Computed values

crystal	symmetry	case	lab value	theory	remark	result
BrI$_2$Li$_3$	#44	-	-	HSE	-	calculated smallest direct gap 5.463 eV
Ca$_2$CdO$_2$S$_2$Zn	#156	-	-	GLLB-SC	-	calculated smallest direct gap 3.749 eV
Cu$_3$LiTe$_4$Zr	#215	applied [001]–[110] shear of +2.4%	-	GGA-PBEsol	-	calculated smallest direct gap 1.688 eV
BiSbSe$_2$Te$_2$	#8	external pressure of 0.5 GPa	-	SCAN0	doubtful	calculated smallest direct gap 1.370 eV
SbAsTe3	P21/m	on the lattice of BiAsTe3	-	r²SCAN	-	calculated smallest direct gap 0.610 eV
Hg$_3$MgS$_2$Se$_2$	#35	-	-	HSE	-	calculated smallest direct gap 0.986 eV
Mg3ZnSe2Te2	Pmm2	-	-	MS-B86bl	-	calculated smallest direct gap 2.061 eV
HfS$_3$Se$_3$Zr$_2$	#146	-	-	rev-vdW-DF2	-	calculated smallest direct gap 1.198 eV
C$_{10}$H$_4$N$_4$S$_4$	#14	-	optical gap = 2.61 eV (powder, diffuse reflectance)	DFT-LDA	-	calculated smallest direct gap 1.566 eV
At$_2$Mg	#164	-	-	HSE06+D3	-	calculated smallest direct gap 3.243 eV; shear modulus (Hill average) 6.97 GPa; Young's modulus (Hill average) 17.68 GPa; elastic constant C11 42.05 GPa; elastic constant C12 12.62 GPa; elastic constant C13 3.65 GPa
Ba2LaTaO6	C2/m	-	-	r²SCAN	-	calculated smallest direct gap 4.217 eV
C6H2B2Cl2O4	P-1	at 2 GPa	-	HSE06+D3(BJ)	-	calculated smallest direct gap 4.456 eV
YTaN2O	P4mm	at 5 GPa	YTaN2O (alloy, Pnma) at ambient pressure: band gap = 2.1 eV (diffuse reflectance)	TPSSh	-	calculated smallest direct gap 1.900 eV
In3Al3As4P2	Cm	at 2 GPa	-	evGW@r²SCAN	-	calculated smallest direct gap 1.978 eV
MoO$_8$V$_2$	#35	+1.5% [100] uniaxial strain	-	HSE	-	calculated smallest direct gap 2.501 eV
Li2Ti7Nb6O30	P3	-4.5% uniaxial strain along [1-100]	-	vdW-DF-cx	-	calculated smallest direct gap 2.541 eV
As$_2$BaO$_6$	#15	+1.5% [001] uniaxial strain	-	HSE	-	calculated smallest direct gap 4.929 eV; energy relative to the unstrained cell 1.265 meV/atom; uniaxial stress, positive in tension 2.029 GPa
Hg$_6$Pb$_2$SSe$_4$Te$_3$	#42	constrained to the Pb$_2$Cd$_6$Se$_4$Te$_3$S lattice	-	HSE	-	calculated smallest direct gap 0.850 eV
Cd$_5$MgSTe$_5$	#8	constrained to the Ca$_5$MgTe$_5$S lattice	-	r²SCANh	-	calculated smallest direct gap 1.201 eV
BInN$_2$	#160	-	-	TASK	-	calculated smallest direct gap 1.639 eV
Hf$_3$S$_4$Se$_4$Ti	#164	under biaxial strain of +1.5% in the (0001) plane	-	HSE06+D3(BJ)	-	calculated smallest direct gap 0.894 eV
Br$_2$Cl$_2$CsLu	#160	external pressure of 1 GPa	-	GGA-PBEsol	-	calculated smallest direct gap 4.390 eV
Ge4Se3Te	Pm	+1.6% uniaxial strain along [010], other dimensions held	-	rSCAN	-	calculated smallest direct gap 0.974 eV
Cd$_2$S$_5$Se$_2$Zn$_5$	#160	-	-	HSE	-	calculated smallest direct gap 2.432 eV